First-principles data

Q: What does HSE06@PBE give for InGa3S4 (P3m1)?
A: The calculated largest eigenvalue gap in the neighborhood of the Fermi level is 2.136 eV and the calculated energy separation between the highest filled and lowest empty states is 2.136 eV.

Task: estimate the LDA+U result for a neutral Sn-on-Pb antisite defect (8-fold site) in Pb$_{3}$Ti$_{2}$SnO$_{9}$ (P4mm) (supercell size: 30 atoms).
Answer: calculated largest eigenvalue gap in the neighborhood of the Fermi level 1.240 eV and calculated energy separation between the highest filled and lowest empty states 1.240 eV

Task: estimate the mBJ result for Sb incorporated on the Si sublattice (site 2 of 2) in 4H-SiC (on 1 of 16 sublattice sites).
Answer: calculated largest eigenvalue gap in the neighborhood of the Fermi level 2.899 eV and calculated energy separation between the highest filled and lowest empty states 0.000 eV
In the lab, undoped SiC (4H, P63mc) shows a band gap of 3.26 eV (300 K).

Task: estimate the optB88-vdW result for Mo3WS8 (Imm2).
Answer: calculated largest eigenvalue gap in the neighborhood of the Fermi level 0.926 eV and calculated energy separation between the highest filled and lowest empty states 0.926 eV

Task: estimate the mBJ result for C incorporated on the N sublattice in willemite-II Si$_{3}$N$_{4}$ (on 1 of 16 sublattice sites) (remark: doubtful).
Answer: calculated largest eigenvalue gap in the neighborhood of the Fermi level 2.525 eV
In the lab, undoped Si3N4 (amorphous) shows a band gap of 5.0 eV (approximate value).

Task: estimate the HSE06 result for C incorporated on the N sublattice (site 1 of 2) in BN (P-6m2) (x_C = 4.17%).
Answer: calculated largest eigenvalue gap in the neighborhood of the Fermi level 3.045 eV, calculated energy separation between the highest filled and lowest empty states 1.814 eV, net magnetic moment of the simulation cell (spin only) 1 μ_B and largest local spin magnetic moment μ$_{spin}$ 0.315 μ_B
In the lab, undoped BN (P-6m2) shows an optical gap of 6.04 eV (deep-UV cryogenic micro-photoluminescence of the exciton).

Task: estimate the revTPSS result for GeSi$_{2}$N$_{4}$ (Pm).
Answer: calculated largest eigenvalue gap in the neighborhood of the Fermi level 3.795 eV and calculated energy separation between the highest filled and lowest empty states 3.795 eV

Q: What does GGA-PBEsol give for a neutral missing Al atom in AlSb (P3m1) (+0.8% biaxial strain in the (0001) plane, 36-atom supercell)?
A: The calculated largest eigenvalue gap in the neighborhood of the Fermi level is 0.646 eV and the calculated energy separation between the highest filled and lowest empty states is 0.000 eV.
As measured, undoped AlSb (phase not stated) has a band gap of 1.6 eV (indirect, conduction minimum at X).